With GGA-PBEsol, we obtain for MgSe (magnesium selenide) (R3m) (under uniaxial strain of +2% in the [1-100] direction) (remark: without LO-TO splitting) a highest zone-center phonon of 304 cm⁻¹.

With HSEsol, we obtain for InBi (indium bismuthide) (P4/nmm) (strained +1.5% in shear between [100] and [001]) (remark: without LO-TO splitting) a highest zone-center phonon of 132 cm⁻¹.

Calculations on Cd1 Ge1 Li2 Se2 Te2 (Fmm2) with GGA-PBEsol (remark: without LO-TO splitting) yield a highest zone-center phonon of 385 cm⁻¹.

With r²SCAN+D3(BJ), we obtain for Ba2 O1 S3 Ti1 (Immm) (remark: without LO-TO splitting) a highest zone-center phonon of 352 cm⁻¹.

With PET-OMat-S (machine-learned potential), we obtain for Br5 In2 K3 (I4/mmm) (remark: without LO-TO splitting) a highest zone-center phonon of 127 cm⁻¹.

Calculations on Zr3S2Se4 (R3) (at 1.5 GPa) with SevenNet-l3i5+D3(BJ) (machine-learned potential) (remark: without LO-TO splitting) yield a highest zone-center phonon of 335 cm⁻¹.

Calculations on Ge2 La2 Nb1 Ti1 (P-4m2) (+2% equibiaxial strain in (001)) with HISS (remark: without LO-TO splitting) yield a highest zone-center phonon of 250 cm⁻¹.

Calculations on Al1 Co1 Pt1 Zr1 (F-43m) with HSE (remark: not the ground state; without LO-TO splitting) yield a highest zone-center phonon of 265 cm⁻¹.

Calculations on Hg1 S3 Se3 Zn5 (P3m1) with GGA-PBEsol (remark: without LO-TO splitting) yield a highest zone-center phonon of 329 cm⁻¹.

With MACE-MPA-0 (machine-learned potential), we obtain for Pd1 Ta1 Ti2 (P4/mmm) (remark: without LO-TO splitting) a highest zone-center phonon of 246 cm⁻¹.

Calculations on Ag1 Mo1 Ru1 (I4mm) with PET-OMAD-S (machine-learned potential) (remark: without LO-TO splitting) yield a highest zone-center phonon of 236 cm⁻¹.

With GGA-PBEsol, we obtain for ScAlO3 (scandium aluminate) (R3c) (remark: without LO-TO splitting) a highest zone-center phonon of 700 cm⁻¹.

Calculations on Pd1 Pt1 Sc1 Y1 (Amm2) with PET-OMat-S (machine-learned potential) (remark: without LO-TO splitting) yield a highest zone-center phonon of 193 cm⁻¹.

Calculations on Pb1 S2 Sn1 (R-3m) with GGA-PBEsol (remark: without LO-TO splitting) yield a highest zone-center phonon of 227 cm⁻¹.

With r²SCAN, we obtain for ZrIr2Pd (P4/mmm) (remark: without LO-TO splitting) a highest zone-center phonon of 212 cm⁻¹.

As measured, CaF2 (Fm-3m) has a highest zone-centre phonon of 323 cm⁻¹ (fluorite, single crystal, 300 K, Raman spectroscopy). With r²SCAN, we obtain for alpha-calcium fluoride (remark: without LO-TO splitting) a highest zone-center phonon of 328 cm⁻¹.